First-principles data

crystal; symmetry; case; functional; remark; result; expt.
tetragonal Be2STe; I-42d; -; GAM; -; volume 18.9 Å3/atom; -
orthorhombic BiCoS; Pmn21; -; rev-vdW-DF2; -; theoretical bandgap 0.00 eV; -
trigonal AlIn3As4; P3m1; -; DFT-r2SCAN; -; lowest optical phonon frequency at Γ (imaginary shown as negative) 38.37 cm-1; -
cubic PtTiSi; F-43m; 8 GPa; PET-OMAD-S (machine-learned potential); -; "lattice thermal conductivity at 300 K, averaged over x, y and z 37.76 W/(m·K); mean κ_lat of the monoisotopic crystal at T = 300 K 39.75 W/(m·K)"; -
trigonal Al3YSc2N6; P3m1; -; optB86b-vdW; doubtful: it includes the strain energy of another functional's geometry; formation enthalpy -1.62 eV/atom; -
Sn3GeSe4; Pm; -; DFT-HSE06; -; theoretical bandgap 0.95 eV; -
rhombohedral ZnCd3S3Te; R3m; -; r2SCAN+rVV10; -; formation enthalpy -0.75 eV/atom; -
triclinic Hg2CdS3; P1; -; rVV10; -; "highest Γ-point phonon frequency of the simulation cell 315.3 cm-1; energy relative to the composition-weighted average of HgS and CdS in their P3221 forms 9.991 meV/atom"; -
Au4Al3; I4/mmm; -; DFT-HSE06; -; formation enthalpy -0.38 eV/atom; -
orthorhombic SnPbSeS; Pmm2; under biaxial strain of +3% in the (100) plane; DFT (LDA); -; lowest optical phonon frequency at Γ (imaginary shown as negative) -99.55 cm-1; -
scheelite calcium tungstate; -; +2.25% shear deformation between [001] and [110]; DFT-PBEsol; -; "lowest optical phonon frequency at Γ (imaginary shown as negative) 76.19 cm-1; relative permittivity ε_r (electronic contribution, averaged over directions) 3.931; static refractive index n(0) averaged over directions 1.983"; unstrained CaWO4 (scheelite, I41/a): electronic permittivity 3.75 (along c), refractive index 1.92 (at 589 nm, mean index)
10H-silicon carbide; P3m1; 12 GPa; DFT-r2SCAN; -; change in cell volume -4.691 %; -
Mg4Sc4ZnAg; Cmmm; -; DFT-r2SCAN; -; volume 21.7 Å3/atom; -
tetragonal W4MoTa3; P4/mmm; -; DFT-PBEsol; -; "elastic constant C33 448.3 GPa; elastic constant C44 102.3 GPa; Poisson's ratio (Voigt–Reuss–Hill average) 0.322; isotropic aggregate V_P 4.905 km/s; polycrystalline shear wave velocity 2.513 km/s; θ_D^el 330.9 K"; -
hexagonal VHfN2; P-6; -; DFT-PBEsol; -; "D_calc 10.62 g/cm3; mean NN distance 2.129 Å; cell parameter a 5.027 Å; length of lattice vector c 5.520 Å; average distance from the Hf site to its 6 nearest neighbors 2.218 Å"; -
tetragonal InAgMg2Se4; I-42m; 4 GPa; DFT-PBEsol; -; lowest optical phonon frequency at Γ (imaginary shown as negative) 22.18 cm-1; -
rhombohedral InAlS2; R-3m; -; optB88-vdW; without LO-TO splitting; ω_max(Γ) 382 cm-1; -
orthorhombic AuS2Br; C2221; -; HSE06+D3; -; lowest optical phonon frequency at Γ (imaginary shown as negative) 33.79 cm-1; -
trigonal Ge2NiF6; P-3; -; MS1; doubtful: it includes the strain energy of another functional's geometry; formation enthalpy -1.92 eV/atom; -
tetragonal CrCu2S4; P-42m; (001) plane strained biaxially by +2%, remaining dimensions unchanged; r2SCAN+rVV10; -; lowest optical phonon frequency at Γ (imaginary shown as negative) 96.33 cm-1; -
cubic TlIrMnTa; F-43m; -; DFT-r2SCAN; -; highest Γ-point phonon frequency of the simulation cell 233.2 cm-1; -
Ag2CdSnS4; I-42m; -; DFT-HSE06; -; theoretical bandgap 1.40 eV; -
zinc-blende GaAs; F-43m; +2% biaxial strain in the (110) plane, other dimensions held; ωB97X; -; theoretical E_g (direct) 4.954 eV; unstrained GaAs (zincblende, F-43m): band gap 1.42 eV (300 K, spectroscopic ellipsometry)
tetragonal In4RbI5; I4/m; under biaxial strain of +0.75% in the (001) plane; PBE0+SOC; -; lowest optical phonon frequency at Γ (imaginary shown as negative) 18.03 cm-1; -
AuZnIn; F-43m; -; DFT (LDA); -; "density of states N(E) averaged over approximately E_F ± 0.2 eV 0.329 states/eV per atom; average band velocity magnitude at E_F 12.85 10⁵ m/s"; -
monoclinic SbGaSe2Te; Cm; -; rVV10; -; density of states N(E) averaged over approximately E_F ± 0.2 eV 0.121 states/eV per atom; -
In2SbAs; P4/mmm; -; DFT (LDA); -; theoretical bandgap 0.00 eV; InAs0.50Sb0.50 (alloy, zinc blende, F-43m): band gap 0.11 eV (film, 5 K, magneto-infrared transmission)
HfGaAs; P4/nmm; -; mBEEF; -; density of states N(E) averaged over approximately E_F ± 0.2 eV 0.568 states/eV per atom; -
In3Al3N5As; P3m1; -; DFT-r2SCAN; -; formation enthalpy -0.59 eV/atom; -
monoclinic Ca2CdRbCsO4; Cm; -; DD-RSH-CAM; -; theoretical E_g (direct) 4.301 eV; -
tetragonal silver gallium selenide (AgGaSe2); P-4m2; -; GW (G₀W₀@r2SCAN); -; theoretical bandgap 0.85 eV; AgGaSe2 (chalcopyrite, I-42d): band gap 1.83 eV (300 K)
WMoPtAl; F-43m; -; BEEF-vdW; without LO-TO splitting; ω_max(Γ) 283 cm-1; -